Computed values

Cd3Zn3S2Te4 (Pm); PET-OMat-S+D3(BJ) (machine-learned potential) (remark: without LO-TO splitting); maximum zone-center phonon frequency (no LO-TO splitting) 291 cm^-1
GeBiSe3 (R-3); PET-OMAD-S+D3(BJ) (machine-learned potential) (remark: without LO-TO splitting); maximum zone-center phonon frequency (no LO-TO splitting) 307 cm^-1
Cd5BeS5Te (P3m1); MACE-MPA-0 (machine-learned potential) (remark: without LO-TO splitting); maximum zone-center phonon frequency (no LO-TO splitting) 557 cm^-1
CrFe3Te4 (P-43m); MACE-MPA-0 (machine-learned potential) (remark: without LO-TO splitting); maximum zone-center phonon frequency (no LO-TO splitting) 213 cm^-1
tetragonal CsLiOsO₄ (I-4); MACE-MPA-0 (machine-learned potential) (remark: without LO-TO splitting); maximum zone-center phonon frequency (no LO-TO splitting) 868 cm^-1
monoclinic FeNi₄Cu₂ (C2/m); GGA-PBEsol (remark: without LO-TO splitting); maximum zone-center phonon frequency (no LO-TO splitting) 284 cm^-1
monoclinic ordered HfSe₀.₇₅S₀.₂₅ (C2); PET-OMat-S (machine-learned potential) (remark: without LO-TO splitting); maximum zone-center phonon frequency (no LO-TO splitting) 300 cm^-1
tetragonal CoCuIn (I4mm); GGA-PBEsol (remark: without LO-TO splitting); maximum zone-center phonon frequency (no LO-TO splitting) 210 cm^-1
hexagonal Na₂AgAuTe₂ (P-6m2); PET-OMat-S (machine-learned potential) (remark: without LO-TO splitting); maximum zone-center phonon frequency (no LO-TO splitting) 148 cm^-1
Sr2CuO2ClI (I4mm); PET-OMat-S (machine-learned potential) (remark: without LO-TO splitting); maximum zone-center phonon frequency (no LO-TO splitting) 456 cm^-1
orthorhombic NaH₆PO₆ (P2₁2₁2₁), at 2.5 GPa; GGA-PBEsol (remark: without LO-TO splitting); maximum zone-center phonon frequency (no LO-TO splitting) 3506 cm^-1
rhombohedral Cd₇S₃Te₄ (R3m); SevenNet-0 (machine-learned potential) (remark: without LO-TO splitting); maximum zone-center phonon frequency (no LO-TO splitting) 253 cm^-1
orthorhombic MgIn₂ZnSn₂ (Ibam); GGA-PBEsol (remark: without LO-TO splitting); maximum zone-center phonon frequency (no LO-TO splitting) 232 cm^-1
orthorhombic Mn₄PdPt (Amm2); MACE-MPA-0 (machine-learned potential) (remark: without LO-TO splitting); maximum zone-center phonon frequency (no LO-TO splitting) 210 cm^-1
Mg4ZnSeTe4 (I-4m2); GGA-PBEsol (remark: without LO-TO splitting); maximum zone-center phonon frequency (no LO-TO splitting) 297 cm^-1
orthorhombic elemental chlorine (Cl) (Cmce), at 1.5 GPa; rev-vdW-DF2 (remark: without LO-TO splitting); maximum zone-center phonon frequency (no LO-TO splitting) 449 cm^-1; vs observed: Cl (Cmce) at ambient pressure: highest zone-centre phonon 540 cm⁻¹ (15 K, Raman spectroscopy)
tetragonal Sc₃Ag₂Hg (P4/mmm); HSE (remark: without LO-TO splitting); maximum zone-center phonon frequency (no LO-TO splitting) 219 cm^-1
triclinic V₉S₈ (P1); PET-OMat-S (machine-learned potential) (remark: without LO-TO splitting); maximum zone-center phonon frequency (no LO-TO splitting) 403 cm^-1
monoclinic Lu₂ScAlO₆ (C2/m); r²SCAN (remark: without LO-TO splitting); maximum zone-center phonon frequency (no LO-TO splitting) 738 cm^-1
Cs4MgCdGe2 (C2/m); PET-MAD-S 1.6+D3(BJ) (machine-learned potential) (remark: without LO-TO splitting); maximum zone-center phonon frequency (no LO-TO splitting) 328 cm^-1
monoclinic Au₃AlSbP (P2₁/m); PET-MAD-S 1.6 (machine-learned potential) (remark: without LO-TO splitting); maximum zone-center phonon frequency (no LO-TO splitting) 284 cm^-1
tetragonal ScVFe₂C (P4/mmm); PET-OMat-S (machine-learned potential) (remark: without LO-TO splitting); maximum zone-center phonon frequency (no LO-TO splitting) 642 cm^-1
Pb3Hf2S7 (I4/mmm); PET-OMat-S (machine-learned potential) (remark: without LO-TO splitting); maximum zone-center phonon frequency (no LO-TO splitting) 375 cm^-1
FeCo3Pt3 (R3m); MACE-MPA-0 (machine-learned potential) (remark: without LO-TO splitting); maximum zone-center phonon frequency (no LO-TO splitting) 237 cm^-1